CoRh8 (I4/mmm, no. 139), at 6 GPa; GGA-PBEsol; lattice constant a: 7.914 Å; lattice constant c: 3.728 Å; density: 12.55 g/cm³; mean distance to the nearest neighbour: 2.614 Å; shortest distance from Co to its first shell of neighbours: 2.620 Å; longest distance from Co to its first shell of neighbours: 2.622 Å
C6H6N2O5 (P2_1/c, no. 14), at 1 GPa; HSE06+D3; lattice constant a: 6.399 Å; lattice constant b: 8.047 Å; lattice constant c: 15.22 Å; density: 1.724 g/cm³; mean distance to the nearest neighbour: 1.134 Å; shortest distance from N to its first shell of neighbours: 1.044 Å
hafnium oxide (Pbcn, no. 60), -0.75% uniaxial strain along [001]; HSE; lattice constant a: 4.895 Å; lattice constant b: 5.714 Å; lattice constant c: 5.167 Å; density: 9.675 g/cm³; mean distance to the nearest neighbour: 2.029 Å; shortest distance from Hf to its first shell of neighbours: 2.029 Å [observed: unstrained HfO2 (phase not stated): density 10.1 g/cm³]
VRe (P21/m); r²SCAN; lattice constant a: 2.653 Å; lattice constant b: 4.284 Å; lattice constant c: 4.984 Å; density: 14.15 g/cm³; mean distance to the nearest neighbour: 2.562 Å; β of the conventional cell: 100.7 °
α-HgNa, at 1 GPa; GGA-PBEsol; lattice constant a: 6.747 Å; lattice constant b: 10.85 Å; lattice constant c: 5.115 Å; density: 7.931 g/cm³; mean distance to the nearest neighbour: 3.061 Å; shortest distance from Na to its first shell of neighbours: 3.072 Å [observed: HgNa (Cmcm): a = 7.19, b = 10.79, c = 5.21 Å (diffraction, on the paper's own axes)]
AlGa7Te3Se5 (P3m1, no. 156), +0.75% biaxial strain in the (0001) plane; r²SCAN+D3(BJ); lattice constant a: 3.906 Å; density: 4.972 g/cm³; mean distance to the nearest neighbour: 2.492 Å; shortest distance from Te to its first shell of neighbours: 2.616 Å; longest distance from Te to its first shell of neighbours: 2.619 Å; strain normal to the (0001) plane: -0.393 %
C24H20Si (P-421c), -1% biaxial strain in the (110) plane; HSE06+D3; lattice constant a: 11.39 Å; lattice constant c: 6.708 Å; density: 1.285 g/cm³; mean distance to the nearest neighbour: 1.129 Å; shortest distance from H to its first shell of neighbours: 1.082 Å; longest distance from H to its first shell of neighbours: 1.085 Å [observed: unstrained C24H20Si (P-421c): a = 11.448, c = 7.064 Å (293 K, diffraction)]
1T-TiS2 (P-3m1); r²SCAN+D3(BJ); lattice constant a: 3.403 Å; lattice constant c: 5.684 Å; density: 3.261 g/cm³; mean distance to the nearest neighbour: 2.416 Å; shortest distance from Ti to another atom: 2.416 Å [observed: a = 3.4 Å (powder X-ray diffraction), density 3.22 g/cm³ (hexagonal)]
hexagonal palladium silicide, +1.5% uniaxial strain along [11-20]; r²SCAN; lattice constant a: 6.477 Å; lattice constant c: 3.468 Å; density: 9.439 g/cm³; mean distance to the nearest neighbour: 2.466 Å; shortest distance from Pd to its first shell of neighbours: 2.414 Å; longest distance from Pd to its first shell of neighbours: 2.853 Å [observed: unstrained Pd2Si (C22, P-62m): a = 6.49, c = 3.43 Å; unstrained Pd2Si (Fe2P type, P-62m): density 9.589 g/cm³ (X-ray density)]
Ti4GeC2P (P-6m2, no. 187), -1% uniaxial strain along [11-20]; r²SCAN; lattice constant a: 3.140 Å; lattice constant c: 12.18 Å; density: 5.123 g/cm³; mean distance to the nearest neighbour: 2.257 Å; shortest distance from Ge to its first shell of neighbours: 2.741 Å; longest distance from Ge to its first shell of neighbours: 2.743 Å
Ti3HfC2N2 (R-3m, no. 166); GGA-PBEsol; lattice constant a: 3.069 Å; lattice constant c: 29.98 Å; density: 7.624 g/cm³; mean distance to the nearest neighbour: 2.145 Å
CoIrTi4 (P4/mmm, no. 123); GGA-PBEsol; lattice constant a: 2.999 Å; lattice constant c: 9.553 Å; density: 8.554 g/cm³; mean distance to the nearest neighbour: 2.612 Å; shortest distance from Ti to its first shell of neighbours: 2.570 Å; longest distance from Ti to its first shell of neighbours: 3.324 Å
CdAg2SiS2Se2 (C2, no. 5), +1.6% biaxial strain in the (001) plane; HSE; lattice constant a: 13.33 Å; lattice constant b: 5.774 Å; lattice constant c: 5.594 Å; density: 4.930 g/cm³; mean distance to the nearest neighbour: 2.342 Å; shortest distance from Cd to its first shell of neighbours: 2.594 Å
RuTi3 (Immm, no. 71); r²SCAN; lattice constant a: 3.103 Å; lattice constant b: 4.486 Å; lattice constant c: 9.029 Å; density: 6.466 g/cm³; mean distance to the nearest neighbour: 2.616 Å; shortest distance from Ru to another atom: 2.578 Å
C7H7IN2S (P-1, no. 2), at 2 GPa; HSE06+D3; lattice constant a: 5.073 Å; lattice constant b: 8.416 Å; lattice constant c: 9.564 Å; density: 2.307 g/cm³; mean distance to the nearest neighbour: 1.199 Å; mean distance from the I site to its first shell of neighbours: 2.074 Å
Ni3AgSn2Sb (Cm), at 16 GPa; r²SCAN; lattice constant a: 11.58 Å; lattice constant b: 3.995 Å; lattice constant c: 4.908 Å; density: 9.871 g/cm³; mean distance to the nearest neighbour: 2.460 Å; shortest distance from Ni to its first shell of neighbours: 2.415 Å
CaBi2TiO6 (R3); HSE; lattice constant a: 5.786 Å; lattice constant c: 14.68 Å; density: 7.046 g/cm³; mean distance to the nearest neighbour: 2.065 Å; shortest distance from O to its first shell of neighbours: 1.883 Å; longest distance from O to its first shell of neighbours: 2.421 Å
FeWV6 (Amm2, no. 38), +0.5% biaxial strain in the (001) plane; r²SCAN; lattice constant a: 4.239 Å; lattice constant b: 5.999 Å; lattice constant c: 8.266 Å; density: 8.617 g/cm³; mean distance to the nearest neighbour: 2.534 Å; shortest distance from V to its first shell of neighbours: 2.520 Å
Sn2InAuNi8 (P3m1, no. 156), at 8 GPa; r²SCAN; lattice constant a: 4.120 Å; lattice constant c: 10.49 Å; density: 10.97 g/cm³; mean distance to the nearest neighbour: 2.492 Å; shortest distance from In to its first shell of neighbours: 2.621 Å; longest distance from In to its first shell of neighbours: 3.069 Å
CoNiGeSi3 (R3m); r²SCAN; lattice constant a: 3.813 Å; lattice constant c: 18.81 Å; density: 5.775 g/cm³; mean distance to the nearest neighbour: 2.302 Å
GaIn4Ti5 (P4/mmm, no. 123); r²SCAN; lattice constant a: 2.946 Å; lattice constant c: 21.06 Å; density: 6.983 g/cm³; mean distance to the nearest neighbour: 2.894 Å
GaAl3O4 (C2, no. 5), +2% biaxial strain in the (001) plane; HSE; lattice constant a: 5.095 Å; lattice constant b: 8.456 Å; lattice constant c: 4.990 Å; density: 3.345 g/cm³; mean distance to the nearest neighbour: 1.899 Å; shortest distance from Al to its first shell of neighbours: 1.857 Å
Sc3UCo6Ge2 (P3m1), +2% biaxial strain in the (0001) plane; r²SCAN; lattice constant a: 5.148 Å; lattice constant c: 7.454 Å; density: 8.460 g/cm³; mean distance to the nearest neighbour: 2.489 Å; shortest distance from Co to its first shell of neighbours: 2.367 Å; longest distance from Co to its first shell of neighbours: 2.982 Å
Mo6NbTaTi (P312, no. 149), +0.75% biaxial strain in the (0001) plane; r²SCAN; lattice constant a: 7.796 Å; lattice constant c: 2.779 Å; density: 10.19 g/cm³; mean distance to the nearest neighbour: 2.739 Å; shortest distance from Mo to its first shell of neighbours: 2.723 Å; longest distance from Mo to its first shell of neighbours: 2.779 Å